DFT results

DFT-PBE gives ordered Mg₀.₅Zn₀.₅O (space group Cmmm) a calculated VBM–CBM gap of 2.06 eV. Measurements on Mg0.5Zn0.5O (alloy, P63mc) find a band gap of 4.5 eV (film).